Calculated properties

[optB88-vdW] K2WO4 (potassium tungsten oxide) (space group #12): enthalpy of formation = -2.44 eV/atom [observed: formation enthalpy -1581 kJ/mol]
[BLYP] rutile ZnF2: ε∞ = 2.55
[HSE06] Cu2CoSnS4 (space group I-42m), on the r2SCAN structure: computed energy gap = 1.53 eV
[optB86b-vdW] P2 Se6 Sn2 (space group #14): atomic volume = 25.4 Å3/atom [observed: volume 25.23 Å³/atom (diffraction)]
[HSE06+D3] wolframite-type MgMoO4 (space group #13): atomic volume = 10.6 Å3/atom [observed: MgMoO4 (C2/m): volume 13.23 Å³/atom (293 K, diffraction)]
[PBE] TmAu2 intermetallic (space group #139): enthalpy of formation = -0.90 eV/atom
[rev-vdW-DF2] spinel MnCr2S4 (space group #227): net magnetic moment μ = 0.14 μB per atom [observed: saturation moment per atom 0.186 μB (spinel, low temperature, canted Mn sublattice)]
[optB88-vdW] rhombohedral perovskite LaAlO3: isotropic shear modulus = 97.1 GPa, isotropic Young's modulus = 249 GPa, isotropic Poisson's ratio = 0.283, second-order elastic constant C11 = 330 GPa, second-order elastic constant C12 = 143 GPa, second-order elastic constant C13 = 99.9 GPa [observed: C11 337 GPa (Brillouin scattering and ultrasound), C12 151 GPa (Brillouin scattering and ultrasound), C13 93 GPa (Brillouin scattering and ultrasound)]
[LDA] Os (space group #194): lattice parameter a = 2.716 Å, c-axis lattice parameter = 4.289 Å [observed: a = 2.73, c = 4.31 Å]
[HSE06+D3] C15 YFe2 (space group #227): local spin moment on Y = 0.70 Bohr magnetons, local spin moment on Fe = 2.93 Bohr magnetons [observed: ordered moment 1.77 μB (MgCu2 type, for Fe)]
[B3LYP] K1 P3 Si2 (space group #15), on the r2SCAN structure: computed energy gap = 2.24 eV
[optB88-vdW] magnesite (MgCO3): computed energy gap = 5.06 eV
[G0W0@r2SCAN] Bi2 O2 Se1 (space group #139), on the r2SCAN structure: computed smallest valence-to-conduction band separation at the same k-point = 2.12 eV
[HSE06+D3] Li3N (space group P6/mmm): lattice parameter a = 3.509 Å, c-axis lattice parameter = 3.741 Å [observed: a = 3.648, c = 3.875 Å (α)]
[MS2] cubic Cs2AgBiBr6: second-order elastic constant C33 = 40.0 GPa, second-order elastic constant C44 = 7.7 GPa, second-order elastic constant C66 = 7.7 GPa [observed: C44 8.56 GPa (single crystal, inelastic X-ray scattering)]
[optB86b-vdW] Cd12Ge17B8O58 (space group P-4): lattice parameter a = 15.027 Å, c-axis lattice parameter = 4.730 Å [observed: a = 14.928, c = 4.697 Å (293 K, diffraction)]